Calculated properties

Sr<sub>4</sub>V<sub>4</sub>O<sub>11</sub> (C2, #5) by r2SCAN (remark: without LO-TO splitting) => highest Γ-point phonon frequency 814 1/cm
ordered Zr<sub>0.75</sub>Ti<sub>0.25</sub>SnO<sub>3</sub> (Pm, #6) by HSE06 (remark: without LO-TO splitting) => highest Γ-point phonon frequency 765 1/cm
AgZn<sub>2</sub>BO<sub>4</sub> (I-42m, #121) by r2SCANh (remark: without LO-TO splitting) => highest Γ-point phonon frequency 884 1/cm
HfSiO<sub>4</sub> (I4<sub>1</sub>/amd, #141) by r2SCANh (remark: without LO-TO splitting) => highest Γ-point phonon frequency 1038 1/cm [experiment: highest zone-centre phonon = 1018 cm⁻¹ (Raman spectroscopy)]
Bi<sub>2</sub>Ti<sub>4</sub>O<sub>11</sub> (C2/c, #15) by r2SCANh (remark: without LO-TO splitting) => highest Γ-point phonon frequency 908 1/cm
Sr2Al2O5 (Ima2) by HSE06 (remark: without LO-TO splitting) => highest Γ-point phonon frequency 874 1/cm
CaNb<sub>2</sub>O<sub>4</sub> (Pbcm, #57) by PBE0 (remark: without LO-TO splitting) => highest Γ-point phonon frequency 729 1/cm
ZnNi<sub>3</sub>B<sub>4</sub>O<sub>10</sub> (P1, #1) by r2SCAN+U (remark: without LO-TO splitting) => highest Γ-point phonon frequency 1474 1/cm